Within TM, FeSi in P6/mmm is found to have an enthalpy of formation of -0.36 eV atom⁻¹. When FeSi (P213) is measured, the formation enthalpy is -78.659 kJ/mol (298 K).

Within DFT (r2SCAN), ZrNbWPd in Immm (-2% [010] uniaxial strain) is found to have a distance from palladium to the furthest atom in its first coordination sphere of 3.443 angstrom and a ⟨ε_⊥⟩ of 0.690 %.

InGa3P2Sb2 in R3m was studied in DFT-PBEsol (remark: without LO-TO splitting), where its highest-frequency Γ mode without LO–TO splitting equals 350 cm-1.

Ga2AlP2As in Imm2 (under biaxial strain of +1% in the (010) plane) was studied in GFN1-xTB (tight binding), where its V/N equals 22.6 Å³/atom.

Within DFT-PBEsol, BaSnF6 in R-3m (+1% [11-20] uniaxial strain) is found to have a lowest ω_opt(Γ) (< 0 if imaginary) of -38.87 cm-1, a mean high-frequency relative permittivity of 2.428 and a n_∞ (orientational average) of 1.558.

Within PET-OMat-S (machine-learned potential), Mg4SSe2Te in P-4m2 is found to have a Voigt–Reuss–Hill shear modulus of 15.70 GPa, a Young's modulus (Voigt–Reuss–Hill average) of 42.04 GPa, an elastic stiffness c11 of 69.80 GPa, an elastic stiffness c12 of 25.62 GPa, an elastic stiffness c13 of 36.62 GPa and an elastic stiffness c33 of 54.23 GPa.

Within LAK, Y2B in R-3m (on the lattice of Y2C) is found to have an electronic density of states near the Fermi level (within about 0.2 eV) of 1.395 states/eV per atom and a ⟨v_F⟩ of 2.041 10⁵ m/s.

BaSr2Mn2O8 in R3m was studied in DFT-PBEsol, where its magnetic moment per atom equals 0.31 Bohr magnetons per atom.

Zr4GaSi in I422 was studied in DFT-PBEsol, where its elastic stiffness c33 equals 226.4 GPa, its elastic stiffness c44 equals 101.1 GPa, its Voigt-Reuss-Hill Poisson ratio ν_VRH equals 0.240, its speed of sound (longitudinal, polycrystalline) equals 5.861 km s⁻¹, its transverse elastic wave velocity in the polycrystal equals 3.426 km s⁻¹ and its Debye temperature derived from elastic moduli equals 421.9 K.

Within MS1, Ag2PtPd in P4/mmm is found to have an enthalpy of formation of 0.04 eV atom⁻¹.

Within SOGGA11, TaAs in I41md (+0.5% [001] uniaxial strain) is found to have a V/N of 18.0 Å³/atom.

B2AsSb in R3m was studied in BEEF-vdW, where its lowest ω_opt(Γ) (< 0 if imaginary) equals 81.34 cm-1.

NaCdP in F-43m was studied in DFT-PBEsol, where its V/N equals 21.2 Å³/atom.

Within DFT-PBEsol, Ba3In2O6 in I4/mmm (-1% [110] uniaxial strain) is found to have an elastic strain energy of 0.849 meV/atom and a uniaxial stress σ (positive in tension) of -1.599 GPa.

InGa2BP4 in R3m (+1% biaxial strain in (0001), no Poisson relaxation) was studied in GFN1-xTB (tight binding) (remark: without LO-TO splitting), where its highest-frequency Γ mode without LO–TO splitting equals 640 cm-1.

MnN in I4/mmm was studied in DFT (LDA), where its electronic density of states near the Fermi level (within about 0.4 eV) equals 0.741 states/eV per atom and its max. atomic spin moment m_s equals 2.568 μ_B. When MnN (theta-MnN, tetragonally distorted NaCl type, I4/mmm) is measured, the ordered moment is 3.3 μB (for Mn, 300 K, neutron powder diffraction).

Within TASK, LuAlCl6 in C2 (remark: doubtful) is found to have a CBM effective mass of 1.40 m0.

Within DFT (r2SCAN), K3LaTb2S6 in C2/m is found to have a V/N of 27.1 Å³/atom.

V4Si3GeS4 in I-42m was studied in rVV10, where its enthalpy of formation equals -0.46 eV atom⁻¹.

Within hybrid DFT (HSE06), AgInGa4Te2S2Se4 in P2 is found to have a computed bandgap energy of 1.37 eV.

Sc2ZrGa in P4/mmm was studied in DFT-PBEsol, where its lowest ω_opt(Γ) (< 0 if imaginary) equals 126.1 cm-1, its phonon contribution to the basal-plane electrical resistivity at room temperature equals 38.04 micro-ohm cm, its phonon-limited electrical resistivity ρ_c at room temperature equals 73.15 micro-ohm cm, its electron-phonon coupling constant λ equals 0.550 and its conduction-electron mean free path at room temperature equals 2.879 nm.

Within PET-MAD-S 1.6 (machine-learned potential), Ti2W5 in R-3m (remark: without LO-TO splitting) is found to have a highest-frequency Γ mode without LO–TO splitting of 274 cm-1.

Within HSE12s, Au2AgIn2Sn in P-4m2 (-1.5% biaxial strain in the (001) plane) (remark: without LO-TO splitting) is found to have a highest-frequency Γ mode without LO–TO splitting of 148 cm-1.

Within DFT-PBEsol, Rb2PdAs2 in Cmcm is found to have an enthalpy of formation of -0.49 eV atom⁻¹.

Within DFT (r2SCAN), Cs3Au3P2 in R-3m is found to have an enthalpy of formation of -0.62 eV atom⁻¹.

Within DFT (r2SCAN), Mg2KInS4 in I-42m (remark: doubtful) is found to have a directional harmonic mean hole mass ⟨1/m_h*⟩⁻¹ of 1.202 m0.

Within DFT (r2SCAN), Pb3CdSe4 in C2/m (under biaxial strain of -2.25% in the (010) plane) (remark: doubtful) is found to have a total (electronic + ionic) dielectric constant of 114.8.

Within DFT (LDA), ScCuS2 in R-3m is found to have a computed bandgap energy of 0.86 eV. As measured, ScCuS2 (P3m1) has a band gap of 1.8 eV (optical absorption).

CdV2O6 in Amm2 was studied in r2SCAN+D3(BJ)-ATM, where its enthalpy of formation equals -2.18 eV atom⁻¹.

Within DFT-PBEsol, antiperovskite Sr3NSb is found to have an average lattice thermal conductivity at room temperature of 2.588 W/(m·K) and a lattice thermal conductivity (κ_xx + κ_yy + κ_zz)/3 at room temperature with one isotope per element of 2.596 W/(m·K).

Within r2SCAN+D4, Rb2TeS2F4 in C2/m (remark: doubtful) is found to have a directional harmonic mean hole mass ⟨1/m_h*⟩⁻¹ of 2.742 m0.

Within BEEF-vdW, AgSc2AsSe2 in I-4m2 is found to have an elastic stiffness c13 of 40.80 GPa, an elastic stiffness c33 of 48.06 GPa, an elastic stiffness c44 of 10.53 GPa, a Voigt-Reuss-Hill Poisson ratio ν_VRH of 0.412, a speed of sound (longitudinal, polycrystalline) of 3.706 km s⁻¹ and a transverse elastic wave velocity in the polycrystal of 1.430 km s⁻¹.